Computed values

crystal  symmetry  system  method  V/N [Å3/atom]  experimental value
ordered Ga0.2Al0.8N  I4/m, #87  uniaxially strained by -1.5% along [100]  PET-MAD-S 1.6 (machine-learned potential)  8  -
CSe2  P42/mnm  at 3 GPa, started as P41212  r2SCAN+D3(BJ)  24  -
Al6 Co5 Pt1  Cmmm, #65  -  EAM (force field)  13  -
Na3CaYSe4  P-43m  -  optB88-vdW  31  -
Co4 Ga2 La1 Y2  C2/m, #12  uniaxially strained by +1.5% along [001]  PBEsol  18  -
Ge6 Se3 Sn1 Te4  R3m, #160  -  r2SCAN+rVV10  26  -
C32H22O2  P21/c, #14  under an applied pressure of 2 GPa  HSE06+D3  8  C32H22O2 (P21/c) at ambient pressure: volume = 9.72 Å³/atom (93 K, diffraction)
Ag1 C2 N2 Na1  R-3m, #166  -  LDA  15  Ag1 C2 N2 Na1 (C2/c): volume = 17.61 Å³/atom (diffraction)